InSb-I, substitutional Rh on the In site, 1 in 16 by DFT-PBEsol -> lattice constant a 6.472 Å, mean distance from the doped site to its 4 nearest neighbours 2.531 Å, change in volume per atom -2.416 %
indium gallium arsenide InGaAs2 in No. 25, substitutional Cd on the In site (site 1 of 2), 1 in 6 by DFT (r2SCAN) -> lattice constant a 4.128 Å, lattice constant b 12.55 Å, lattice constant c 5.893 Å, mean distance from the doped site to its 4 nearest neighbours 2.609 Å, change in volume per atom -0.302 %
fergusonite NbLuO4 by hybrid DFT (HSE06) -> lattice constant a 6.986 Å, lattice constant b 10.86 Å, lattice constant c 5.039 Å, β of the conventional cell 131.8 °; vs measured: a = 6.981, b = 10.827, c = 5.041 Å (single crystal, single-crystal X-ray diffraction, on the paper's own axes)
B2 AlNi, substitutional Nb on the Ni site, 1 in 16 by DFT (r2SCAN) -> lattice constant a 2.894 Å, mean distance from the doped site to its 8 nearest neighbours 2.609 Å, change in volume per atom 3.268 %
Ti8N3O in No. 12, substitutional C on the N site (site 1 of 2), 1 in 9 by DFT (r2SCAN) -> lattice constant a 9.559 Å, lattice constant b 5.991 Å, lattice constant c 7.079 Å, mean distance from the doped site to its 6 nearest neighbours 2.107 Å, change in volume per atom 0.512 %
Hg3CdSeTe3 in No. 38, substitutional Cu on the Hg site (next to 1 Se and 3 Te), 1 in 12 by DFT (r2SCAN) -> lattice constant a 4.529 Å, lattice constant b 9.075 Å, lattice constant c 12.85 Å, mean distance from the doped site to its 4 nearest neighbours 2.550 Å, change in volume per atom -2.538 %
intermetallic AgIn5 in No. 123 by DFT (r2SCAN) -> lattice constant a 3.284 Å, lattice constant c 13.54 Å
intermetallic MoRu5 in No. 187, substitutional Ni on the Ru site (site 4 of 6), 10% Ni by DFT (r2SCAN) -> lattice constant a 2.710 Å, lattice constant c 25.72 Å, mean distance from the doped site to its 12 nearest neighbours 2.655 Å, change in volume per atom -1.526 %
C15 NbCr2 in Fd-3m, Sn substituting for Cr, 1 in 16 by DFT (r2SCAN) -> lattice constant a 6.977 Å, mean distance from the doped site to its 6 nearest neighbours 2.622 Å, change in volume per atom 2.749 %
calcium copper iridium oxide CaCu3Ir4O12 in No. 204, substitutional Ag on the Cu site, 1 in 6 by DFT (r2SCAN) -> lattice constant a 7.478 Å, mean distance from the doped site to its 4 nearest neighbours 2.040 Å, change in volume per atom 1.324 %
scandium gallium arsenide Sc10Ga3As3 in No. 189, substitutional Ge on the Ga site, 1 in 6 by DFT (r2SCAN) -> lattice constant a 7.933 Å, lattice constant c 5.888 Å, mean distance from the doped site to its 11 nearest neighbours 2.997 Å, change in volume per atom -0.334 %
Zn4S3Se in P63mc, Sb substituting for Se, 1 in 6 by DFT (r2SCAN) -> lattice constant a 3.859 Å, lattice constant c 25.47 Å, mean distance from the doped site to its 4 nearest neighbours 2.538 Å, change in volume per atom 0.972 %
rubidium indium iodide RbIn4I5, film, in (100) orientation,, about 11 Å thick ({310} on the underlying cubic axes) by DFT-PBEsol -> lattice constant a 6.909 Å, lattice constant b 10.92 Å, mean distance to the nearest neighbour 3.261 Å, height between the outermost atoms 9.506 Å
Tl2GeSe3 in P-1 by DFT (r2SCAN) -> lattice constant a 7.005 Å, lattice constant b 7.076 Å, lattice constant c 8.824 Å; vs measured: a = 6.925, b = 6.934, c = 8.771 Å (X-ray diffraction, on the paper's own axes)
barium titanium oxide Ba2TiO4 in No. 14, substitutional Lu on the Ti site, 1 in 4 by DFT (r2SCAN) -> lattice constant a 6.199 Å, lattice constant b 7.762 Å, lattice constant c 12.02 Å, mean distance from the doped site to its 4 nearest neighbours 2.061 Å, change in volume per atom 3.204 %
B2NP in No. 26, substitutional S on the P site, 1 in 16 by DFT (r2SCAN) -> lattice constant a 2.897 Å, lattice constant b 5.019 Å, lattice constant c 4.775 Å, mean distance from the doped site to its 4 nearest neighbours 1.961 Å, change in volume per atom -0.045 %